Computed values

Compound, Space group, System, Method, Remark, Result, lab value
Bi2Sb4STe8, #8, "atomically thin sheet, thickness 1 layer", HSE06+D3, -, calculated smallest direct gap 1.334 eV, -
ordered Hf0.5Ti0.5S2(100) surface, #4, film thickness 11.6 Å, HSE06, -, calculated smallest direct gap 1.349 eV, -
InAl2P2As(100) surface, #119, film thickness 6.0 Å, r2SCAN, -, calculated smallest direct gap 0.975 eV, -
Sr3SiCl2(010) surface, #71, film thickness 13.2 Å, HSE06, -, calculated smallest direct gap 0.675 eV, -
In2AlAs3, C2, "(100) surface, 6.3 Å film", PBEsol, -, calculated smallest direct gap 0.291 eV, -
SrSn2Se3(10-10) surface, #164, film thickness 11.1 Å, HSE06, -, calculated smallest direct gap 1.020 eV, -
MgCd2ZnO4(010) surface, #12, film thickness 6.3 Å, HISS, -, calculated smallest direct gap 2.188 eV, -
AgHg2AlS4(100) surface, #121, film thickness 14.4 Å, HSE06, -, calculated smallest direct gap 2.110 eV, -
InGaTe3(010) surface, #14, film thickness 8.1 Å, HSEsol+SOC, -, calculated smallest direct gap 1.551 eV, -
Ga3Al2N2P3(100) surface, #119, film thickness 5.4 Å, HSE12s, "doubtful: the cells may differ in a second way, such as a distortion that only some of them made, so their differences needn't come from the stated change", calculated smallest direct gap 0.663 eV, -
TlCu3Se2(100) surface, #12, film thickness 13.8 Å, PBEsol, doubtful: the gap is so narrow that the bands may be crossed or inverted, calculated smallest direct gap 0.079 eV, -
CaWO4, #88, -, PBEsol, -, calculated smallest direct gap 4.094 eV, -
WMoSSe3, #11, "atomically thin sheet, 4L", HSE06+D3, -, calculated smallest direct gap 1.940 eV, -
BaH4O2Br2(001) surface, #15, film thickness 3.8 Å, r2SCAN, -, calculated smallest direct gap 4.941 eV, -
Cu2SnS3(010) surface, #44, film thickness 5.7 Å, HSE06, -, calculated smallest direct gap 1.503 eV, -
BaCaCdAs2(100) surface, #36, film thickness 4.4 Å, LDA, -, calculated smallest direct gap 0.714 eV, -
SrAg2Te2(110) surface, #15, film thickness 9.7 Å, HSE06, -, calculated smallest direct gap 1.812 eV, -
AgCd2GaSe4(010) surface, #8, film thickness 6.3 Å, PBEsol+D3(BJ), -, calculated smallest direct gap 1.417 eV, "bulk AgCd2GaSe4 (Pmn21): band gap 1.7 eV (293 K, optical absorption edge)"
YFBr2, #194, "atomically thin sheet, thickness 1 layer", HSE12s, -, calculated smallest direct gap 5.323 eV, -
CaOCl, #12, "atomically thin sheet, thickness 1 layer", HISS, -, calculated smallest direct gap 6.542 eV; hole mass (harmonic mean over directions) 1.602 m_e, -
Ra2SrPo3(10-10) surface, #164, film thickness 13.1 Å, HSE06, doubtful: the cell's symmetry or starting geometry may have kept it from a lower structure, calculated smallest direct gap 1.157 eV, -
CaAs2(010) surface, #11, film thickness 5.7 Å, HSE06, -, calculated smallest direct gap 0.560 eV, -
BeP2(001) surface, #15, film thickness 3.7 Å, HISS, doubtful: the gap is so narrow that the bands may be crossed or inverted, calculated smallest direct gap 0.357 eV, -
Cd2Zn3S2Se3(100) surface, #44, film thickness 4.0 Å, HISS, -, calculated smallest direct gap 3.397 eV, -